GGA-PBEsol run on full-Heusler Fe2MnGe finished: magnetic moment = 0.8 μB/atom [measured: Fe2MnGe (alloy, P63/mmc): saturation moment per atom 1.275 μB (10 K, SQUID magnetometry up to 5 T)]
HSEsol run on trigonal GeRu2O6 (P-31m) finished: magnetic moment = 0.4 μB/atom
GGA-PBEsol run on MgScIrNi (F-43m), on the lattice of MgScIrRh finished: magnetic moment = 0.0 μB/atom
HSE run on tetragonal ordered Sc2Zr0.5Ti0.5In3 (I4/mmm) finished: magnetic moment = 0.3 μB/atom
HSE run on trigonal Bi2FeBa3O9 (P-3m1), strained +6.75% in shear between [11-20] and [1-100] finished: magnetic moment = 0.3 μB/atom
HSE run on EuScZn4 (Pmmm) finished: magnetic moment = 1.2 μB/atom
HSE run on Fe3Zn (P4/mmm) finished: magnetic moment = 2.2 μB/atom
DFT-LDA run on Rb2CrF5 (P4/mmm) finished: magnetic moment = 0.0 μB/atom
HISS run on antiperovskite InEr3C (remark: not the ground state) finished: magnetic moment = 1.8 μB/atom
DFT-LDA run on trigonal WVSe2Te2 (P3m1) finished: magnetic moment = 0.1 μB/atom
GGA-PBEsol run on full-Heusler AlFeCo2, ε_[001] = -3.6%, uniaxial finished: magnetic moment = 1.2 μB/atom [measured: unstrained AlFeCo2 (L2_1, Fm-3m): saturation moment per atom 1.32 μB (4 K)]
GGA-PBEsol run on rhombohedral VMgCl6 (R-3), lattice parameters set to MgCrCl6 values finished: magnetic moment = 0.1 μB/atom
HSE run on PdMn7 (Fm-3m), -2% biaxial strain in the (001) plane (remark: doubtful: the cells may be in different spin or electronic states, so their differences needn't come from the stated change) finished: magnetic moment = 1.2 μB/atom
AM05 run on RuNiGe (P4/nmm) finished: magnetic moment = 0.2 μB/atom
r²SCAN run on GdTeCl (P4/nmm) finished: magnetic moment = 2.3 μB/atom
WC run on tetragonal Co5MnP (P4/mmm) finished: magnetic moment = 0.3 μB/atom